Simulation summary

PBEsol predicts that In2N4ScY (C2/m, no. 12) has an isotropic shear modulus μ (Hill approximation) of 95.48 GPa, a Young's modulus (Voigt–Reuss–Hill average) of 243.7 GPa, a Voigt-Reuss-Hill Poisson ratio ν_VRH of 0.276, a longitudinal sound speed in the polycrystalline material of 6.687 km s⁻¹ and a transverse elastic wave velocity in the polycrystal of 3.718 km s⁻¹. GAM predicts that CHfN2Nb2 (Immm, no. 71) has a density of states within about 0.2 eV of the Fermi energy of 0.328 states/eV per atom. bond-order (force field) gives wurtzite ZnTe (P63mc) (+1% biaxial strain in the (11-20) plane) (remark: without LO-TO splitting) an ω_max(Γ) of 239 cm-1. As measured, unstrained ZnTe (zinc blende, F-43m) has a highest zone-centre phonon of 177 cm⁻¹ (single crystal, 300 K, off-resonance Raman). r2SCAN predicts that O3SrTi (Imma, no. 74) has a maximum zone-centre vibrational frequency of the computational cell of 835.8 cm-1. WC gives BaGa4Si4Sr3 (P-6m2, no. 187) a theoretical bandgap of 0.0 eV. r2SCAN+rVV10 predicts that Al3Au5PdZr3 (Imm2, no. 44) has a ΔHf of -0.6 eV per atom. PBEsol predicts that As4BaMg4Sr (C2/m, no. 12) has a longitudinal sound speed in the polycrystalline material of 4.920 km s⁻¹, a transverse elastic wave velocity in the polycrystal of 2.979 km s⁻¹ and a θD^el of 332.8 K. PBEsol predicts that CuSnY (P6_3mc, no. 186) (on the lattice of ZrCuSn) has a lowest zone-centre optic mode frequency (negative when imaginary) of 124.0 cm-1. SevenNet-l3i5+D3(BJ) (machine-learned potential) predicts that Ruddlesden-Popper Ba2ZrO4 (I4/mmm) (-3% biaxial strain in the (001) plane) has a volume per atom of 17 Å3/atom. Experimentally, unstrained Ba2ZrO4 (I4/mmm) has a volume of 17.16 Å³/atom (diffraction). PBEsol predicts that Ag2BaGa2 (I4/mmm, no. 139) has a volume per atom of 23 Å3/atom. DD-PBE0 gives HfO4Si (I4_1/amd, no. 141) a theoretical bandgap of 8.0 eV. Experiment gives HfO4Si (amorphous) a band gap of 6.0 eV. r2SCAN+D3(BJ) predicts that Bi2Sb2S3 (R-3m) has a ΔHf of -0.3 eV per atom. HSE06 gives Ag3Ga (Pm-3m, no. 221) (+0.8% biaxial strain in the (111) plane) a lowest zone-centre optic mode frequency (negative when imaginary) of 81.15 cm-1. rev-vdW-DF2 gives PtSe6Sn2 (P-31m, no. 162) a lowest zone-centre optic mode frequency (negative when imaginary) of 49.60 cm-1. PBEsol predicts that K4Pt2SSe3 (C2, no. 5) has an isotropic shear modulus μ (Hill approximation) of 16.99 GPa, a Young's modulus (Voigt–Reuss–Hill average) of 43.59 GPa, a maximum zone-centre vibrational frequency of the computational cell of 308.9 cm-1, an alloy formation enthalpy from the Immm parent compounds K2PtSe2 and K2PtS2 of 4.238 meV atom⁻¹, a Voigt-Reuss-Hill Poisson ratio ν_VRH of 0.283 and a longitudinal sound speed in the polycrystalline material of 3.267 km s⁻¹. PET-OMat-S (machine-learned potential) gives Cu2HgPbS4 (I-42m) (+2% biaxial strain in the (001) plane, other dimensions held) a lowest zone-centre optic mode frequency (negative when imaginary) of 47.42 cm-1.